DFT results

## tetragonal FeGe2 (I4/mcm)
BLYP results
unit-cell parameter a: 6.063 angstrom
lattice constant c: 5.074 angstrom
experiment: a = 5.911, c = 5.001 Å (C16 type)

## Dy-211 (BaDy2CuO5)
HSE06+D3 results
unit-cell parameter a: 12.020 angstrom
cell length b: 5.596 angstrom
lattice constant c: 7.044 angstrom
experiment: a = 12.206, b = 5.673, c = 7.136 Å (diffraction, on the paper's own axes)

## α-Sb5O7I
DFT-PBE results
unit-cell parameter a: 7.094 angstrom
cell length b: 13.299 angstrom
lattice constant c: 13.890 angstrom
lattice angle β: 122.32 °

## orthorhombic Fe3Al2Si4 (Cmcm)
DFT-r2SCAN results
unit-cell parameter a: 3.622 angstrom
cell length b: 12.118 angstrom
lattice constant c: 9.974 angstrom
experiment: a = 3.669, b = 12.385, c = 10.147 Å (293 K, diffraction, on the paper's own axes)

## B33 HfPt
DFT-PBEsol results
unit-cell parameter a: 3.348 angstrom
cell length b: 10.246 angstrom
lattice constant c: 4.271 angstrom

## NaCl
vdW-DF2 results
unit-cell parameter a: 5.676 angstrom
experiment: a = 5.63 Å (NaCl type, 298 K)

## Cs2HfF6 (P-3m1)
DFT-r2SCAN results
unit-cell parameter a: 6.382 angstrom
lattice constant c: 4.986 angstrom
experiment: a = 6.39, c = 5 Å (diffraction)

## cubic SrTiO3 (Pm-3m)
r2SCAN+D3 results
unit-cell parameter a: 3.895 angstrom
experiment: a = 3.9 Å (cubic perovskite, ceramic, 298 K, powder XRD)

## delta-YH2 (Fm-3m)
DFT-r2SCAN results
unit-cell parameter a: 5.201 angstrom
experiment: a = 5.199 Å (fluorite type)

## monoclinic RbBa2P5O15 (Pc)
RPBE results
unit-cell parameter a: 9.048 angstrom
cell length b: 7.614 angstrom
lattice constant c: 14.461 angstrom
lattice angle β: 128.68 °

## LaCu2 (P6/mmm)
SCAN results
unit-cell parameter a: 4.279 angstrom
lattice constant c: 3.856 angstrom
experiment: a = 4.346, c = 3.807 Å (AlB2 type, X-ray powder diffraction)

## ilmenite-type NiTiO3
LAK results
unit-cell parameter a: 5.070 angstrom
lattice constant c: 13.917 angstrom
experiment: a = 5.03, c = 13.79 Å